DFT results

Within r²SCAN, LuO$_4$Y (Cm, No. 8) is found to have a volume of 12.5 Å³ per atom.
triclinic La$_2$O$_9$W$_2$ was studied in r²SCAN, where its volume equals 13.5 Å³ per atom. In experiments on it, the volume is 13.37 Å³/atom (293 K, diffraction).
Within the RPA on the rivals' mixture (on r2SCAN's orbitals), A15 GaNb$_3$ is found to have an energy above the rivals' mixture by the RPA of 54 meV per atom.
antiperovskite Mg$_3$NSb was studied in r²SCAN, where its density equals 4.21 g/cm³ and its energy above competing phases equals -37 meV/atom.
Within r²SCAN, the (001) GeMoSi surface (I4mm, No. 107) is found to have a surface energy of 1.93 J/m².
Within r²SCAN, the (210) Er$_3$Pd$_8$Sb$_4$ surface (Fm-3m, No. 225) is found to have a surface energy of 1.19 J/m².
C$_3$SiV$_4$ (P6$_3$/mmc, No. 194) was studied in phonons alone in r2SCAN, at 300 K, where its mean free path of electrons at 300 K in r2SCAN, with any correction for spin-orbit coupling equals 1.8 nm and its phonon-limited resistivity at 300 K in r2SCAN, with any correction for spin-orbit coupling equals 60.49 μΩ cm.
Within r²SCAN, the (10-10) Mg$_2$Pd$_3$Sc$_3$ surface (P6$_3$/mcm, No. 193) is found to have a work function of 3.98 eV.
AcSiSe3 (P21/c) was studied in HSE06, where its calculated band gap equals 3.22 eV.
Within HSE06, Cd$_2$O$_3$Sr (Immm, No. 71) is found to have a magnetic moment of 0.00 μB per atom.
Ag$_2$GeS$_2$Te (Cmc2$_1$, No. 36) was studied in HSE06+D3, where its magnetic moment equals 0.00 μB per atom.
The (10-11) surface of BaSn3 (P63/mmc) was studied in r²SCAN, where its work function equals 3.72 eV.
Within r²SCAN, C$_2$MoTiV$_2$Zn$_2$ (P3m1, No. 156) is found to have a formation energy of -0.39 eV per atom.
CoPd$_2$Te$_2$ (Ibam, No. 72) was studied in r2SCAN+rVV10, where its density equals 9.71 g/cm³, its energy above competing phases equals 53 meV/atom, its cohesive energy equals 4.02 eV/atom and its states at Fermi level equals 0.38 per eV per atom.
Within r²SCAN, Co$_{15}$Fe$_2$Y$_2$ (R-3m, No. 166) is found to have a magnetic moment of 1.60 μB per atom.
Sc3GaO6 (R-3) was studied in Boltzmann equation in r2SCAN, where its share of the lattice thermal conductivity that is tunnelling between modes at 300 K by the Boltzmann equation in r2SCAN equals 6.36 %, its ratio of the best direction's lattice thermal conductivity to the worst's at 300 K by the Boltzmann equation in r2SCAN equals 1.09, its lattice thermal conductivity in its worst direction at 300 K by the Boltzmann equation in r2SCAN equals 12.03 W/(m K), its mean width of the phonons, as a share of their frequency, in r2SCAN at 300 K equals 1.5 % and its mean lattice thermal conductivity in r2SCAN at 300 K equals 12.73 W/(m K).
Hf6C5 (C2/m) was studied in r2SCAN+rVV10, where its ratio of the second-greatest to the greatest of the three principal plasma energies equals 0.92, its share of sunlight that a flat surface absorbs equals 53 %, its transmittance of daylight through a film 10 nm thick equals 30 %, its plasmonic quality −ε1/ε2 at 633 nm equals 0.00, its reflectance at 633 nm equals 43 % and its contrast of the reflectance between polarisations at 633 nm equals 3 points.
Within r²SCAN, NiPd$_2$Sn$_4$ (C2/m, No. 12) is found to have a logarithmic mean energy of the phonons that couple in r2SCAN of 10.8 meV and a product of λ and the phonons' mean square energy of 60 meV².
GaPPd$_5$ (P4/mmm, No. 123) was studied in r²SCAN, where its density equals 10.17 g/cm³, its energy above competing phases equals -18 meV/atom, its cohesive energy equals 4.40 eV/atom and its states at Fermi level equals 0.12 per eV per atom.
Nb2GaC MAX phase (P63/mmc) was studied in r²SCAN, where its phonon-limited resistivity at 300 K along the best direction in r2SCAN, with any correction for spin-orbit coupling equals 18.62 μΩ cm.
Within Boltzmann equation in r2SCAN+rVV10, Cu2SiTe3 (Cc) is found to have a ratio of the lattice thermal conductivity in r2SCAN with dispersion forces at 300 K in the best direction to that in the worst of 1.07, a lattice thermal conductivity in r2SCAN with dispersion forces at 300 K in the worst direction of 6.73 W/(m K), a mean width of the phonons, as a share of their frequency, in r2SCAN with dispersion forces at 300 K of 1.2 % and a mean lattice thermal conductivity at 300 K by the Boltzmann equation in r2SCAN of 6.93 W/(m K).
orthorhombic bismuth niobate was studied in r²SCAN, where its bulk modulus equals 88 GPa.
Within r2SCAN+rVV10, ordered Zr$_{0.75}$Ti$_{0.25}$O$_2$ (Fmm2, No. 42) is found to have a formation energy of -3.68 eV per atom.
Within r²SCAN, Mg$_2$Si (magnesium silicide) (Pnma, No. 62) is found to have a volume of 19.4 Å³ per atom. Measurements on Mg2Si (Fm-3m) find a volume of 21.22 Å³/atom (diffraction).
The (100) surface of Sr$_2$GaTaO$_6$ (strontium gallium tantalate) (I4/m, No. 87) was studied in r²SCAN, where its surface energy equals 1.43 J/m².
InScTe$_3$ (Pnma, No. 62) (temperature: 300, grain: 20) was studied in r²SCAN, where its lattice thermal conductivity along c at 300 K by the Boltzmann equation in r2SCAN equals 0.95 W/(m K).
In$_2$MoO$_6$ (P321, No. 150) was studied in r2SCAN+rVV10, where its bulk modulus equals 167 GPa.
Within HSE06+D3, ScInSe3 (Cmc21) is found to have a volume of 24.2 Å³ per atom.
Within r2SCAN+U, O$_4$Sn$_2$Ti (P4$_2$/mbc, No. 135) is found to have a formation energy of -2.24 eV per atom.
Within r2SCAN+U, MnO$_6$TeZn (P-31c, No. 163) is found to have a magnetic moment of 0.00 μB per atom.
Ga$_2$Mg (Pbam, No. 55) was studied in r²SCAN, where its formation energy equals -0.14 eV per atom. Experiment gives Ga2Mg (phase not stated) a formation enthalpy of -34.2 kJ/mol (referred to solid Mg and solid Ga).
Within r2SCAN, from the Fermi surface, La$_2$Rh$_2$Sn (P4/mbm, No. 127) is found to have a mean plasma frequency of 3.46 eV.